- LiNi₂P₂ (I4/mmm), +3% biaxial strain in the (001) plane: PET-OMat-S (machine-learned potential) lowest Γ-point phonon frequency excluding acoustic modes (imaginary reported as negative) 124.8 cm-1
- Ba₂LiMgAu₄Zn₄ (C2/m): DFT-r2SCAN lowest Γ-point phonon frequency excluding acoustic modes (imaginary reported as negative) 40.44 cm-1
- Th3P4-type Hf₃N₄, -1.5% uniaxial strain along [110]: HISS atomic volume 10.6 Å3/atom [experiment: unstrained Hf3N4 (I-43d): volume = 10.75 Å³/atom (diffraction)]
- MgSnN₂ (I-42d): DFT-PBEsol hole eff. mass (directional harmonic avg.) 0.350 m0, modulus of rigidity (Hill average) 58.93 GPa, Young's modulus E in the Hill approximation 153.2 GPa, C11 165.9 GPa, C12 102.6 GPa